Computed values

Task: estimate the TM result for calcium titanate-type Al2MgO4 ([001] axis strained uniaxially by +0.5%).
Answer: volume 8.6 Å³/atom
In the lab, unstrained Al2MgO4 (Fd-3m) shows a volume of 9.42 Å³/atom (diffraction).

Q: What does WC give for ScAlN2 (Pmmn)?
A: The calculated band gap is 0.81 eV.

Task: estimate the DFT (LDA) result for Zn2Si (Fm-3m).
Answer: bulk modulus 89 GPa

Task: estimate the DFT (PBEsol) result for OsMn5V4 (Cmmm).
Answer: density of states within about 0.4 eV of the Fermi level 1.091 states/eV per atom, spin polarisation near the Fermi level 16.60 %, shear modulus (Hill average) 119.3 GPa, Young's modulus (Hill average) 310.9 GPa, highest zone-centre vibration of the computed cell 326.3 cm⁻¹ and largest spin moment on one atom 0.633 μB

Task: estimate the DFT (LDA) result for CdBaBO3F (P-6).
Answer: formation energy -2.89 eV/atom

Q: What does PBEsol+D3 give for CdZn5S5Se (P3m1)?
A: The hole mass (harmonic mean over directions) is 0.431 m_e.

Q: What does DFT (PBEsol) give for InScYN3 (P3m1)?
A: The elastic constant C33 is 343.2 GPa, the elastic constant C44 is 89.10 GPa, the Poisson's ratio (Hill average) is 0.260, the longitudinal speed of sound in a polycrystal is 7.171 km/s, the transverse speed of sound in a polycrystal is 4.084 km/s and the elastic Debye temperature is 579.8 K.

Q: What does DFT (r2SCAN) give for SiGe7 (P-4m2) ([110] axis strained uniaxially by -1%)?
A: The volume is 22.3 Å³/atom.

Q: What does MS-PBEl give for Ta2RuCN2 (Pm)?
A: The density of states within about 0.2 eV of the Fermi level is 0.480 states/eV per atom.

Task: estimate the DFT (LDA) result for SnNi (P6/mmm).
Answer: density of states within about 0.2 eV of the Fermi level 0.639 states/eV per atom

Q: What does hybrid DFT (HSE06) give for LuKTe2 (R-3m) (in the unit cell of KSmTe2)?
A: The calculated band gap is 2.34 eV.

Q: What does PET-OMAD-S (machine-learned potential) give for SiC2N4 (Pn-3m)?
A: The volume is 21.2 Å³/atom.

Q: What does PBEsol+D3(BJ) give for Ga5PAs4 (I-4m2)?
A: The calculated smallest direct gap is 0.883 eV.
When GaP0.2As0.8 (alloy, F-43m) is measured, the band gap is 1.67 eV (polycrystal, 1e+17 carriers per cm³, 300 K, direct, electroreflectance).

Q: What does DFT (PBEsol) give for CoZn3N (P4/mmm) ([001] axis strained uniaxially by +1%)?
A: The density of states within about 0.2 eV of the Fermi level is 0.377 states/eV per atom, the spin polarisation near the Fermi level is -1.96 %, the largest spin moment on one atom is 0.576 μB, the energy relative to the unstrained cell is 0.923 meV/atom and the uniaxial stress, positive in tension is 2.445 GPa.

Q: What does DFT (r2SCAN) give for PtRh2MgB (P4/mmm)?
A: The resistivity at 300 K is 28.4 μΩ cm.

Task: estimate the PBEsol+DMFT result for CuMgO2 (Cmme) ([010] axis strained uniaxially by +3%).
Answer: largest lasting moment of a d shell in the paramagnet 0.885 μB and largest instantaneous moment of a d shell 0.946 μB

Q: What does PET-MAD-S 1.6 (machine-learned potential) give for SnAlMg2 (I4/mmm)?
A: The shear modulus (Hill average) is 24.79 GPa, the Young's modulus (Hill average) is 64.20 GPa, the elastic constant C11 is 84.97 GPa, the elastic constant C12 is 40.87 GPa, the elastic constant C13 is 28.69 GPa and the elastic constant C33 is 102.8 GPa.

Task: estimate the hybrid DFT (HSE06) result for Bi4Mg4Rb2KCs (I4mm).
Answer: formation energy -0.57 eV/atom

Task: estimate the DFT (PBEsol) result for SnO2 (C2/m).
Answer: static dielectric constant 9.0
In the lab, SnO2 (cassiterite, P42/mnm) shows a static permittivity of 14 (natural mineral grains).

Q: What does hybrid DFT (HSE06) give for PtRh2 (I4/mmm)?
A: The calculated band gap is 0.00 eV.

Q: What does hybrid DFT (HSE06) give for Al3NP2 (Imm2) (15 GPa)?
A: The longest distance from N to its first shell of neighbours is 1.942 Å and the change in volume is -10.06 %.

Task: estimate the DFT (r2SCAN) result for SnPtSr (P4/nmm).
Answer: volume 27.1 Å³/atom
In experiments on SnPtSr (Pnma), the volume is 23.97 Å³/atom (diffraction).

Q: What does N12-SX give for KTaF6 (Fm-3m)?
A: The calculated smallest direct gap is 8.914 eV.

Task: estimate the BLYP result for W3Nb (Immm) (8 GPa).
Answer: volume 16.7 Å³/atom